First-principles data

Q: What does SOGGA11 give for orthorhombic ordered LiNi2As0.5P1.5 [Amm2]?
A: The mean atomic volume is 14 Å^3/atom.

Q: What does AM05 give for Mo3Sn [P4/mmm]?
A: The mean atomic volume is 16 Å^3/atom.

Task: estimate the DFT-PBEsol result for monoclinic Ti2SO2 [C2].
Answer: mean atomic volume 13 Å^3/atom

Q: What does DFT-r2SCAN give for tetragonal Au6PdHg [I4/mmm]?
A: The mean atomic volume is 18 Å^3/atom.

Q: What does r²SCAN+D3(BJ) give for hexagonal YFBr2 [P63/mmc]?
A: The mean atomic volume is 24 Å^3/atom.

Q: What does DFT-r2SCAN give for LiTl2AlF6 [Fm-3m]?
A: The mean atomic volume is 13 Å^3/atom.

Task: estimate the DFT (LDA) result for tetragonal GaAsSe4 [P-42c] (remark: doubtful: it relaxed to a cell whose proportions differ from the given one's by over 8%).
Answer: mean atomic volume 28 Å^3/atom

Task: estimate the rVV10 result for monoclinic ordered BiSbS0.5Se0.5Te2 [Cm] (uniaxial strain ε = +1% along [001]).
Answer: mean atomic volume 32 Å^3/atom

Q: What does PET-OMat-S+D3(BJ) (machine-learned potential) give for tetragonal ordered In0.25Al0.75P [P-4m2] (at 1 GPa)?
A: The mean atomic volume is 21 Å^3/atom.

Task: estimate the MACE-MPA-0 (machine-learned potential) result for triclinic ZnMnHg2S2Se2 [P1] (biaxially strained by +1.5% in the (001) plane).
Answer: mean atomic volume 26 Å^3/atom

Q: What does MACE-MPA-0+D3(BJ) (machine-learned potential) give for GeSe2O6 [P21/c] (-1% biaxial strain in the (100) plane) (remark: doubtful: it relaxed to a cell whose proportions differ from the given one's by over 8%)?
A: The mean atomic volume is 14 Å^3/atom.

Q: What does r²SCAN+SOC give for tetragonal GaZn3Mg4 [P4/mmm]?
A: The mean atomic volume is 18 Å^3/atom.

Task: estimate the DFT-PBEsol result for V2S5 [C2/c].
Answer: mean atomic volume 17 Å^3/atom

Q: What does r²SCAN+SOC give for orthorhombic WSO2 [Cmmm]?
A: The mean atomic volume is 18 Å^3/atom.

Q: What does DFT-r2SCAN give for monoclinic InNaSTe [Cc]?
A: The mean atomic volume is 32 Å^3/atom.

Task: estimate the DFT-r2SCAN result for monoclinic SnHgCu2STe3 [Cm] (at 1.5 GPa).
Answer: mean atomic volume 27 Å^3/atom

Task: estimate the DFT-PBEsol result for tetragonal CuAuZr [I4mm].
Answer: mean atomic volume 17 Å^3/atom

Task: estimate the DFT-PBEsol result for monoclinic ordered Cs0.5K0.5InO [Cm].
Answer: mean atomic volume 25 Å^3/atom

Task: estimate the HISS result for MgHf3O4 [Pm-3m].
Answer: mean atomic volume 11 Å^3/atom

Task: estimate the DFT-PBEsol result for orthorhombic CuCr5 [Cmmm].
Answer: mean atomic volume 11 Å^3/atom

When GaCsS2 (C2/c) is measured, the volume is 30.83 Å³/atom (diffraction).
Q: What does DFT-PBEsol give for rhombohedral GaCsS2 [R-3m]?
A: The mean atomic volume is 23 Å^3/atom.

When Li (Im-3m) is measured, the volume is 21.05 Å³/atom (20 K, diffraction).
Task: estimate the DFT-HSE06 result for body-centered cubic Li.
Answer: mean atomic volume 21 Å^3/atom

When unstrained Ta2MgO6 (P42/mnm) is measured, the volume is 11.38 Å³/atom (diffraction).
Q: What does rMS-RPBEl give for trirutile-type Ta2MgO6 (uniaxial strain ε = -1.6% along [110])?
A: The mean atomic volume is 12 Å^3/atom.

Task: estimate the DFT-r2SCAN result for tetragonal BiAgOTe [P4/nmm].
Answer: mean atomic volume 21 Å^3/atom